TaNb2N3 [Amm2], +4.5% uniaxial strain along [010] | GGA-PBE | density of electronic states g(E) within roughly 0.2 eV on either side of the Fermi level: 0.078 states/eV per atom
fcc Cu, -0.8% equibiaxial strain in (001) | DFT-LDA | volume per atom: 11.0 Å^3/atom [lab value: unstrained Cu (Fm-3m): volume 11.60 Å³/atom (diffraction)]
Eu-Ag-Bi compound EuAgBi [P63/mmc], biaxially strained by +3% in the (0001) plane, cell otherwise fixed | GGA-PBEsol | total magnetic moment per atom: 2.32 μB per atom
Zr6TiN7 (zirconium titanium nitride) [R-3m], biaxially strained by +1.5% in the (0001) plane, cell otherwise fixed | PET-OMat-S (machine-learned potential) | ΔE vs. the undeformed cell: 8.717 meV per atom | mean in-plane normal stress in the tension-positive convention: 7.663 GPa
In3Al2GaN3As3 [Cm] | PET-MAD-S 1.6 (machine-learned potential) | K0: 91 GPa
YCuSe2 (yttrium copper selenide) [P21/c] | PET-OMat-S+D3(BJ) (machine-learned potential) | formation energy: -1.25 eV per atom
In3GaTe2Se2, sheet, +2% uniaxial strain in its plane, at right angles to a shortest lattice vector, other dimensions held | SCAN (remark: doubtful) | ionisation energy: 5.82 eV
CoNiO2 (cobalt nickel oxide) [P2/m], +1.6% equibiaxial strain in (100) | rigid-ion Morse (force field) | volume per atom: 9.6 Å^3/atom
Sc2InN3 (scandium indium nitride) [P4/mmm], +3% uniaxial deformation along [001] | r²SCAN (remark: without LO-TO splitting) | highest optical phonon frequency at Γ: 593 cm^-1
TiWMoC2 [R3m] | DFT-LDA | density of electronic states g(E) within roughly 0.2 eV on either side of the Fermi level: 0.700 states/eV per atom
Y-Ir-Cu-Zn compound Y4IrCuZn2 [R-3m] | PET-MAD-S 1.6 (machine-learned potential) | lowest optical phonon frequency at Γ (imaginary shown as negative): 68.34 cm^-1
ordered Hf0.25Zr0.75C [P4/mmm], +0.5% equibiaxial strain in (001) | GGA-PBEsol | (001) out-of-plane strain: -0.211 %
Ta3WMo4N4 (tantalum tungsten molybdenum nitride) [P4mm], -1.5% equibiaxial strain in (001) | GGA-PBEsol | unit-cell edge length a: 3.012 angstrom | cell parameter along the c axis: 15.70 angstrom | crystallographic density Dx: 13.60 g/cm^3 | mean nearest-neighbour distance: 2.154 angstrom | d_min(W–first shell): 2.153 angstrom | maximum distance from W to its first-shell neighbors: 2.219 angstrom
MgZnSi2O6 [Cm] | rigid-ion Morse (force field) | lowest optical phonon frequency at Γ (imaginary shown as negative): 143.2 cm^-1
InCuH2O2 [P-4m2], pressurized to 8 GPa | r2SCAN+rVV10 | calculated VBM–CBM gap: 0.00 eV
GaTe (gallium telluride), 2D sheet, constrained to the GaSe lattice | r²SCAN | mh* (harmonic average over directions): 0.180 mₑ
PbFCl-type ZrOS, -2.4% equibiaxial strain in (110) | r²SCAN | unit-cell edge length a: 3.591 angstrom | cell parameter along the c axis: 6.223 angstrom | crystallographic density Dx: 5.768 g/cm^3 | mean nearest-neighbour distance: 2.343 angstrom | d_min(S–first shell): 2.678 angstrom | maximum distance from S to its first-shell neighbors: 3.042 angstrom [lab value: unstrained ZrOS (cubic, P213): density 4.87 g/cm³]
Ca2Zn3Se2Te3 [R3m] | GGA-PBE | crystallographic density Dx: 4.258 g/cm^3 | mean nearest-neighbour distance: 2.707 angstrom | unit-cell edge length a: 4.424 angstrom | cell parameter along the c axis: 56.40 angstrom | avg. NN distance at the Ca site (4 neighbors): 2.878 angstrom
PbMgSeTe [P3m1], pressurized to 3 GPa | GGA-PBEsol | volume per atom: 31.5 Å^3/atom
Fe-Pt-Ni compound Fe2Pt3Ni3 [Cmmm], pressurized to 10 GPa | EAM (force field) | volume per atom: 11.6 Å^3/atom
ordered Sn0.125Si0.875 [P3m1], biaxially strained by +2% in the (0001) plane, cell otherwise fixed | GFN1-xTB (tight binding) | calculated minimum direct band gap: 0.352 eV
CoCuSbP [P3m1] | r²SCAN | formation energy: -0.04 eV per atom
La3BiO4Cl4 [I4mm] | GGA-PBE | electron effective mass: 0.78 mₑ
LaVO3 [Pnma], spins ferromagnetic | GGA-PBE | volume per atom: 12.2 Å^3/atom [lab value: LaVO3 (Pnma): volume 12.08 Å³/atom (diffraction)]